HgZn2SeTe2 [C222] was studied in GGA-PBEsol, where its volume equals 25.1 Å³ per atom.

Within r²SCAN, tetragonal FeCuBa2O3S [P4/nmm, No. 129] is found to have a density of states within about 0.4 eV of the Fermi energy of 0.170 states/eV per atom, a spin polarization ratio near the Fermi energy of -28.60 % and a highest spin moment of any atom of 3.982 μ_B.

trigonal ordered CdS0.5Se0.25Te0.25 [P3m1, No. 156] (-2% uniaxial deformation along [0001]) was studied in r²SCAN (remark: without LO-TO splitting), where its highest Γ-point phonon frequency equals 290 1/cm.

Experiment gives USSe (Pnma) a net moment of 0.363 μB/atom (at 2 K, by SQUID magnetometry, on a single crystal). orthorhombic USSe [Pnma, No. 62] (+1.5% uniaxial deformation along [100]) was studied in HSE06, where its net magnetization equals 0.67 Bohr magnetons per atom.

Ca2Mg5Si3 [P4mm] was studied in PET-MAD-S 1.6 (machine-learned potential), where its ΔE_f equals -0.28 eV/atom.

tetragonal uranium ruthenium silicide URu2Si2 [I4/mmm, No. 139] was studied in HSE06 (remark: not the ground state), where its net magnetization equals 0.51 Bohr magnetons per atom.

Within r2SCAN+rVV10, TiNbSb [P4/nmm] (remark: doubtful: it includes the strain energy of another functional's geometry) is found to have a total-energy difference E − E_I4mm of 18.70 meV atom⁻¹.

cubic intermetallic NbMo4Co [F-43m, No. 216] was studied in PET-OMat-S (machine-learned potential) (remark: not the ground state), where its modulus of rigidity (Hill average) equals 41.93 GPa, its isotropic Young's modulus in the Voigt–Reuss–Hill (VRH) scheme equals 117.0 GPa, its elastic stiffness coefficient c11 equals 222.6 GPa, its elastic stiffness coefficient c12 equals 167.7 GPa, its elastic stiffness coefficient c44 equals 55.70 GPa and its polycrystalline Poisson's ratio ν (Hill average) equals 0.395.

orthorhombic intermetallic RuNi5 [Cmmm, No. 65] was studied in GGA-PBEsol, where its density of states within about 0.2 eV of the Fermi energy equals 1.782 states/eV per atom.

orthorhombic intermetallic La2AgAuIn4 [Amm2, No. 38] was studied in HSE06, where its calculated E_gap equals 0.00 eV.

Within r²SCAN, orthorhombic intermetallic Sn2LaPt [Cmcm, No. 63] is found to have a density of states within about 0.2 eV of the Fermi energy of 0.372 states/eV per atom.

InAl5As3P3 [P3m1] (-0.75% uniaxial strain along [11-20]) was studied in GFN1-xTB (tight binding), where its total energy per atom referenced to zero strain equals 0.279 meV atom⁻¹ and its uniaxial stress (tension positive) equals -0.559 GPa.

Within Stillinger-Weber (force field), Hg3Zn2Se2Te3 [Imm2] is found to have a modulus of rigidity (Hill average) of 16.18 GPa, an isotropic Young's modulus in the Voigt–Reuss–Hill (VRH) scheme of 43.71 GPa, a polycrystalline Poisson's ratio ν (Hill average) of 0.351, a v_L (polycrystal) of 3.103 km s⁻¹, a speed of sound (shear waves, polycrystal) of 1.488 km s⁻¹ and a Debye temperature derived from elastic moduli of 162.3 K.

Experimentally, LaNi (Cmcm) has a band gap of 0 eV (a metal, no gap). hexagonal intermetallic LaNi [P63/mmc, No. 194] was studied in HSE12s+SOC, where its calculated E_gap equals 0.00 eV.

triclinic ordered Ba2Sn0.75Ge0.25P2 [P1, No. 1] was studied in r2SCANh, where its calculated smallest valence-to-conduction band gap at the same k-point equals 1.003 eV.

Within r²SCAN, Ba2FeTaO6 [P4/mmm] (+1.6% biaxial strain in the (001) plane) (remark: not the ground state) is found to have a density of states within about 0.2 eV of the Fermi energy of 0.129 states/eV per atom, a spin polarization ratio near the Fermi energy of -65.74 %, a highest spin moment of any atom of 4.073 μ_B, a total energy per atom referenced to zero strain of 5.905 meV atom⁻¹ and a mean in-plane stress σ_∥ (positive = tensile) of 4.496 GPa.

Experiment gives C2N2Se (Pbca) at ambient pressure a volume of 20.38 Å³/atom (diffraction). orthorhombic C2N2Se [Cmce, No. 64] (at a pressure of 2 GPa) was studied in rVV10, where its volume equals 17.9 Å³ per atom.

Within SevenNet-l3i5 (machine-learned potential), Ir2PtPd [P4/mmm] is found to have a volume of 15.0 Å³ per atom.

orthorhombic calcium magnesium zinc selenide CaMgZn2Se4 [Imm2, No. 44] was studied in MACE-MPA-0 (machine-learned potential), where its maximum zone-centre vibrational frequency of the computational cell equals 283.8 1/cm and its energy difference ΔE with respect to the Amm2 ordered configuration equals -3.189 meV atom⁻¹.

trigonal ordered Ba0.5Sr0.5Mn2O4 [P-31m, No. 162] was studied in LDA, where its density of states within about 0.4 eV of the Fermi energy equals 0.462 states/eV per atom, its spin polarization ratio near the Fermi energy equals 68.46 % and its highest spin moment of any atom equals 3.517 μ_B.

Ti7Ni6 [R-3m] (+1.5% biaxial strain in the (0001) plane, other dimensions held) was studied in HISS, where its density of states within about 0.4 eV of the Fermi energy equals 0.848 states/eV per atom.

monoclinic ordered GaSe0.5S0.5 [Cm, No. 8] was studied in RPA@r2SCAN, where its ΔE_f equals -0.71 eV/atom.

LuOF [R-3m] (on the lattice of DyOF) was studied in optB88-vdW+U, where its calculated E_gap equals 4.95 eV.

hexagonal lanthanum copper zirconium sulfide La3CuZrS7 [P63, No. 173] (+1.2% (10-10) biaxial strain) was studied in r²SCAN, where its calculated smallest valence-to-conduction band gap at the same k-point equals 2.164 eV.